Simulation summary

rhombohedral ZnLaSbN (No. 160)
functional: DFT (PBEsol)
remark: without LO-TO splitting
top optical phonon: 568 cm⁻¹

tetragonal NbYO4 (No. 141)
functional: MACE-MPA-0 (machine-learned potential)
volume: 15.2 Å³ per atom
lab value: NbYO4 (C2/c): volume 12.22 Å³/atom (diffraction)

monoclinic Si3C (No. 12), (001) plane strained biaxially by +0.75%
functional: DFT (r2SCAN)
volume: 15.1 Å³ per atom

cubic SrBaSi (No. 216)
functional: hybrid DFT (HSE06)
calculated smallest direct gap: 0.595 eV

MgHg2BeTe4 (P-4m2)
functional: HISS
remark: without LO-TO splitting
top optical phonon: 436 cm⁻¹

tetragonal ReWTa4 (No. 123)
functional: DFT (PBEsol)
elastic constant C33: 385.7 GPa
elastic constant C44: 95.67 GPa
Poisson's ratio (Hill average): 0.323
longitudinal speed of sound in a polycrystal: 4.631 km/s
transverse speed of sound in a polycrystal: 2.367 km/s
elastic Debye temperature: 309.0 K

orthorhombic ZnSnBaSb2 (No. 36)
functional: optB88-vdW
density of states within about 0.2 eV of the Fermi level: 0.143 states/eV per atom

CrCo3Ni (Cm)
functional: DFT (PBEsol)
remark: doubtful
net moment: 0.59 μB per atom

monoclinic WLuSr2O6 (No. 12), +2.25% shear, axes [100] and [010]
functional: HSE12
calculated band gap: 0.00 eV

KSc2F7 (Cmmm)
functional: r2SCAN+D3(BJ)-ATM
calculated band gap: 6.55 eV

BaAu2O4 (I41/a)
functional: DFT (PBEsol)
volume: 15.1 Å³ per atom
lab value: volume 15.14 Å³/atom (diffraction)

tetragonal SnCu2MgSe4 (No. 111)
functional: DFT (r2SCAN)
energy of formation: -0.61 eV per atom

TiNb2RuN4 (Pmm2)
functional: HISS
volume: 10.5 Å³ per atom

rhombohedral Pd3TeS4Se (No. 146)
functional: rVV10
bulk modulus: 60 GPa

carobbiite (KF), (111) plane strained biaxially by -0.8%
functional: PET-OMAD-S (machine-learned potential)
energy relative to the unstrained cell: 0.400 meV/atom
mean in-plane stress, positive in tension: -0.433 GPa

orthorhombic Rb2SiP2 (No. 72), in the unit cell of K2SiP2
functional: DFT (r2SCAN)
mean distance to the nearest neighbour: 2.690 Å
mean distance from the Rb site to its 10 nearest neighbours: 3.471 Å